With r2SCAN+SOC, we obtain for Ca5V3O12F (P-1) a r2SCAN gap with the coupling of 4.29 eV.
With r2SCAN+SOC, we obtain for Mg1 Rb2 Se4 Th1 (#10) a r2SCAN gap with the coupling of 2.22 eV.
Calculations on strontium hydroxyfluoride (#31) with r2SCAN+SOC yield a r2SCAN gap with the coupling of 5.27 eV.
With r2SCAN+SOC, we obtain for ZnP2N4 (R-3) a r2SCAN gap with the coupling of 4.97 eV.
Calculations on O8 Sr1 Te3 (#15) with r2SCAN+SOC yield a r2SCAN gap with the coupling of 3.03 eV.
Calculations on Br6 Ce1 Se4 (#2) with r2SCAN+SOC yield a r2SCAN gap with the coupling of 1.03 eV.
Calculations on Hf1 Hg1 Se2 (#160) with r2SCAN+SOC yield a r2SCAN gap with the coupling of 0.60 eV.
With r2SCAN+SOC, we obtain for Cl2 S2 Th1 (#12) a r2SCAN gap with the coupling of 2.30 eV.
Calculations on Ba1 H9 Tc1 (#194) with r2SCAN+SOC yield a r2SCAN gap with the coupling of 3.77 eV.
With r2SCAN+SOC, we obtain for C₁₁H₁₅N₃O₃ (#2) a r2SCAN gap with the coupling of 3.07 eV.
Measurements on Sb2O3 (Fd-3m) find an optical gap of 4.0 eV (roughly, for indirect transitions, at an unstated temperature, by optical measurements). With r2SCAN+SOC, we obtain for Sb2O3 (C2/m) a r2SCAN gap with the coupling of 2.06 eV.
With r2SCAN+SOC, we obtain for C₈H₁₄O₄ (#14) a r2SCAN gap with the coupling of 3.61 eV.
Calculations on skutterudite Co₂Ge₃Se₃ with r2SCAN+SOC yield a r2SCAN gap with the coupling of 0.73 eV.
Calculations on Br8 Ga2 Hg1 (#12) with r2SCAN+SOC yield a r2SCAN gap with the coupling of 2.43 eV.
In the lab, KCl (Fm-3m) shows a band gap of 8.4 eV (direct). Calculations on B2 potassium chloride (#221) with r2SCAN+SOC yield a r2SCAN gap with the coupling of 5.95 eV.
Calculations on Cl6 K1 Li2 Y1 (#146) with r2SCAN+SOC yield a r2SCAN gap with the coupling of 5.68 eV.
With r2SCAN+SOC, we obtain for Ag2 Ga1 Sb1 Se4 (#82) a r2SCAN gap with the coupling of 0.92 eV.
Calculations on I3 K1 Tl2 (#71) with r2SCAN+SOC yield a r2SCAN gap with the coupling of 2.56 eV.
Calculations on Bi3Mg2Sb3O14 (R-3m) with r2SCAN+SOC yield a r2SCAN gap with the coupling of 2.80 eV.
With r2SCAN+SOC, we obtain for Ag1 K1 O1 (#139) a r2SCAN gap with the coupling of 1.90 eV.
Calculations on La3 O6 Sn1 (#148) with r2SCAN+SOC yield a r2SCAN gap with the coupling of 2.56 eV.
Calculations on tribromofluoromethane (#62) with r2SCAN+SOC yield a r2SCAN gap with the coupling of 3.56 eV.
With r2SCAN+SOC, we obtain for Ba4 O10 Ti3 (#42) a r2SCAN gap with the coupling of 2.73 eV.
With r2SCAN+SOC, we obtain for C₈H₁₂BrN₃O₃S (#4) a r2SCAN gap with the coupling of 2.99 eV.